Compound & Space group & System & Functional & Remark & Result & experimental value \\
\hline
Ti3VC2P2 & P-3m1 & - & HSEsol & - & density of states within about 0.4 eV of the Fermi level 0.323 states/eV per atom & - \\
Ti3Ru4Ni2Al3 & P-3m1 & P-3m1 order with 33% unlike pairs & r²SCAN & - & density of states within about 0.4 eV of the Fermi level 0.336 states/eV per atom; spin polarisation near the Fermi level 19.90 %; largest spin moment on one atom 0.426 μB; energy relative to the P-3m1 order with 67% unlike pairs -7.943 meV/atom & - \\
Sr3Cu2Fe2O5S2 & I4/mmm & +2% biaxial strain in the (001) plane, other dimensions held & r²SCAN & - & density of states within about 0.4 eV of the Fermi level 0.254 states/eV per atom; spin polarisation near the Fermi level -41.88 %; largest spin moment on one atom 3.969 μB; energy relative to the unstrained cell 9.757 meV/atom; mean in-plane stress, positive in tension 5.229 GPa & - \\
TaW4MoAs6 & P3m1 & +1.6% uniaxial strain along [0001] & GGA-PBEsol & - & density of states within about 0.4 eV of the Fermi level 0.935 states/eV per atom; energy relative to the unstrained cell 3.502 meV/atom; uniaxial stress, positive in tension 4.490 GPa & - \\
HfVPt2Se8 & P2/m & no spin & rev-vdW-DF2 & - & density of states within about 0.4 eV of the Fermi level 0.494 states/eV per atom & - \\
KCoF3 & P4/mmm & - & GGA-PBEsol & - & density of states within about 0.4 eV of the Fermi level 0.691 states/eV per atom; largest spin moment on one atom 2.633 μB & ordered moment = 3.33 μB (powder, for Co, neutron diffraction) \\
Sc4TiMnCo6 & P-3m1 & - & r²SCAN & doubtful & density of states within about 0.4 eV of the Fermi level 0.811 states/eV per atom; spin polarisation near the Fermi level -30.29 %; largest spin moment on one atom 3.229 μB & - \\
TaB12 & Fm-3m & - & BEEF-vdW & - & density of states within about 0.4 eV of the Fermi level 0.128 states/eV per atom; shear modulus (Hill average) 178.4 GPa; Young's modulus (Hill average) 430.3 GPa; elastic constant C11 391.8 GPa; elastic constant C12 169.8 GPa; elastic constant C44 245.3 GPa & - \\
Au12In3Sn & P4/mmm & - & DFT-LDA & - & density of states within about 0.4 eV of the Fermi level 0.339 states/eV per atom & - \\
ZrTaGaC & P-3m1 & P-3m1 order with 0% unlike pairs & TASK & - & density of states within about 0.4 eV of the Fermi level 0.312 states/eV per atom & - \\
FeTi2S4 & Fd-3m & at 2 GPa & GGA-PBEsol & - & density of states within about 0.4 eV of the Fermi level 0.854 states/eV per atom; largest spin moment on one atom 2.358 μB & - \\
MnFePdNi9 & P4mm & - & GGA-PBEsol & - & density of states within about 0.4 eV of the Fermi level 1.190 states/eV per atom; spin polarisation near the Fermi level -30.87 %; largest spin moment on one atom 3.163 μB & - \\